{"formula": "InGa2P3", "sg": "P3m1", "case": "-2.4% biaxial strain in the (11-20) plane", "xc": "GFN1-xTB (tight binding)", "volume [Å3/atom]": 23}
{"formula": "platinum", "case": "biaxial ε_∥ = -1.2%, (111) plane", "xc": "PET-OMAD-S (machine-learned potential)", "volume [Å3/atom]": 15, "expt.": "unstrained Pt (Fm-3m): volume 15.08 Å³/atom (diffraction)"}
{"formula": "hexagonal HfNbB4", "sg": "P6/mmm", "xc": "PBEsol", "volume [Å3/atom]": 9}
{"formula": "orthorhombic HfSi2O6", "sg": "C222", "xc": "PBE", "volume [Å3/atom]": 17}
{"formula": "tetragonal YInN2", "sg": "P4/mmm", "xc": "LDA", "volume [Å3/atom]": 13}
{"formula": "orthorhombic HCoO2", "sg": "Pnnm", "xc": "PBEsol", "volume [Å3/atom]": 7, "expt.": "HCoO2 (P63/mmc): volume 7.77 Å³/atom (diffraction)"}
{"formula": "tetragonal InGa2Al2As5", "sg": "I-4m2", "case": "biaxial ε_∥ = +2%, (001) plane", "xc": "SevenNet-l3i5 (machine-learned potential)", "volume [Å3/atom]": 25}
{"formula": "orthorhombic Cd2ZnTe3", "sg": "Imm2", "case": "biaxial ε_∥ = -3%, (010) plane", "xc": "LDA", "volume [Å3/atom]": 30}
{"formula": "TiPtSi", "sg": "F-43m", "xc": "PET-OMat-S (machine-learned potential)", "volume [Å3/atom]": 17}
{"formula": "rhombohedral CdZnSeTe", "sg": "R3m", "xc": "PBE", "volume [Å3/atom]": 29}
{"formula": "rhombohedral ScMnNi4In2", "sg": "R-3m", "case": "biaxial ε_∥ = +0.75%, (0001) plane", "xc": "PBE", "volume [Å3/atom]": 15}
{"formula": "tetragonal Al2AsP", "sg": "P-4m2", "xc": "SCAN", "volume [Å3/atom]": 22}
{"formula": "PVSe4", "sg": "P-6m2", "xc": "LDA", "remark": "doubtful", "volume [Å3/atom]": 20}
{"formula": "orthorhombic ScAlTe2H2", "sg": "Pmm2", "case": "at a pressure of 12 GPa", "xc": "PET-OMat-S (machine-learned potential)", "remark": "doubtful: it relaxed to a cell whose proportions differ from the given one's by over 8%", "volume [Å3/atom]": 14}
{"formula": "monoclinic Cd2MnZnTe4", "sg": "Cm", "case": "+2% [100] uniaxial strain", "xc": "PBE", "volume [Å3/atom]": 34}
{"formula": "tetragonal tungsten triselenide", "sg": "P-42_1m", "xc": "PBE+D3(BJ)", "volume [Å3/atom]": 33}
{"formula": "tetragonal Sr4MoWCr2O12", "sg": "I4/mmm", "xc": "MACE-MPA-0 (machine-learned potential)", "remark": "not the ground state", "volume [Å3/atom]": 13}
{"formula": "trigonal zirconium disulphide", "sg": "P-3m1", "xc": "PBE+D3(BJ)", "remark": "doubtful", "volume [Å3/atom]": 22}
{"formula": "KSn3P3", "sg": "Pnma", "case": "-1.2% uniaxial strain along [010]", "xc": "PET-MAD-S 1.6 (machine-learned potential)", "volume [Å3/atom]": 29}
{"formula": "Sn3N4", "sg": "I-43d", "xc": "WC", "volume [Å3/atom]": 15}
{"formula": "rhombohedral ScBi2AlO6", "sg": "R3", "xc": "SevenNet-l3i5 (machine-learned potential)", "volume [Å3/atom]": 13}
{"formula": "orthorhombic GeSi2O6", "sg": "C222", "case": "biaxial ε_∥ = +1.6%, (010) plane", "xc": "PBE+D3(BJ)", "volume [Å3/atom]": 15}
{"formula": "monoclinic Ti4Si3Ge", "sg": "P2/m", "case": "at a pressure of 15 GPa", "xc": "MACE-MPA-0 (machine-learned potential)", "volume [Å3/atom]": 13}
{"formula": "trigonal InGaS2", "sg": "P-3m1", "xc": "PBE+D3(BJ)", "volume [Å3/atom]": 24}